1. Sc2V2O7 in C2/m, spins ferromagnetic: SOGGA V/N 12.6 Å³/atom
2. Ta7CrAu4 in I4mm: DFT-r2SCAN V/N 17.2 Å³/atom
3. AgCaAsS₄ in I-4, tetragonal, ordered I-4 structure with 78% unlike-atom pairs: PET-MAD-S 1.6 (machine-learned potential) V/N 26.3 Å³/atom
4. NiMn₂PdPt₂Ru₂ in C2/m, monoclinic: PET-OMat-S (machine-learned potential) V/N 13.9 Å³/atom
5. Co₃Cr in I4/mmm, tetragonal, biaxially strained by -0.5% in the (001) plane: MEAM (force field) V/N 11.1 Å³/atom
6. Ti₃HfO₈ in Cm, monoclinic, biaxially strained by +1% in the (001) plane: DFT-PBEsol V/N 12.1 Å³/atom
7. C₂I₄O₂Pt₂ in C2/c, monoclinic, P = 1 GPa: rVV10 V/N 26.5 Å³/atom
8. CH4N2S in P-421m: rVV10 V/N 12.2 Å³/atom
9. Zn₂MgBa in R3m, rhombohedral, uniaxially strained by +2% along [0001]: DFT-PBEsol V/N 26.8 Å³/atom
10. AgCu2Al in Pm, -1.2% uniaxial strain along [010]: PET-OMAD-S (machine-learned potential) V/N 13.6 Å³/atom
11. Al₂GaNi₄Y in R-3m, rhombohedral: DFT-PBEsol V/N 14.1 Å³/atom
12. B₂Br₃I₃ in Pm, monoclinic, P = 4 GPa: vdW-DF3-opt1 V/N 26.5 Å³/atom
13. NbW4Co5 in P4/mmm: DFT-PBEsol V/N 13.1 Å³/atom
14. HgCd₂S₂Te in Imm2, orthorhombic: DFT-PBEsol V/N 27.9 Å³/atom
15. Cu₈CoTi₇ in Pmm2, orthorhombic, uniaxially strained by -1.5% along [001]: DFT-r2SCAN V/N 13.7 Å³/atom
16. Fe₃MnB₄ in Pmm2, orthorhombic: DFT-r2SCAN (remark: doubtful) V/N 8.2 Å³/atom
17. Ta4IrCd3 in Pmmm: SevenNet-0 (machine-learned potential) (remark: doubtful: it relaxed to a cell whose proportions differ from the given one's by over 8%) V/N 18.2 Å³/atom
18. LiSrSb in P6₃/mmc, hexagonal: r2SCAN0 V/N 28.0 Å³/atom; vs experimental value: LiSrSb (Pnma): volume 27.29 Å³/atom (diffraction)
19. PdPtGeSi in P4mm, tetragonal: DFT-r2SCAN V/N 15.2 Å³/atom
20. NbSe₂ in Pa-3, cubic: r2SCAN+D3(BJ) V/N 21.4 Å³/atom; vs experimental value: NbSe2 (P-6m2): volume 21.56 Å³/atom (diffraction)
21. Al₄Pt₂Mg₃ in C2/m, monoclinic: BEEF-vdW V/N 17.3 Å³/atom
22. C₄₂H₂₄N₁₆S₂ in P-1, triclinic: r2SCAN+D3(BJ) V/N 11.1 Å³/atom
23. Ir3Zn4 in R-3m: OFR2 V/N 14.7 Å³/atom
24. Au3InBi in P3m1, +1% biaxial strain in the (0001) plane: DFT-r2SCAN V/N 23.4 Å³/atom